DFT results

At the DFT-r2SCAN level, hexagonal GaFe3Se6 (P6_3) shows an atomic volume of 24.8 Å^3/atom. According to r2SCAN+U, MnAlCl5 (C2/c) has a density ρ of 2.26 g/cm^3 and an energy relative to the most stable decomposition products of 20 meV atom⁻¹. According to r2SCANh, monoclinic Zr2HgO4F2 (C2/m) has a net magnetic moment μ of 0.00 μB/atom. At the DFT-r2SCAN level, Gd4C2H2Se (R3m) shows an atomic volume of 16.9 Å^3/atom. As measured, VNaO3 (Cc) has a volume of 13.74 Å³/atom (diffraction). According to DFT-PBE, α-VNaO3 has an atomic volume of 14.8 Å^3/atom. According to DFT-r2SCAN, hexagonal CuKTe (P6_3/mmc) has a net magnetic moment μ of 0.00 μB/atom. At the vdW-DF-cx level, AgBiP2Se6 (R3) shows a density ρ of 5.69 g/cm^3. According to r2SCAN+U+rVV10, TlMoCl6 (R-3m) has an atomic volume of 26.2 Å^3/atom.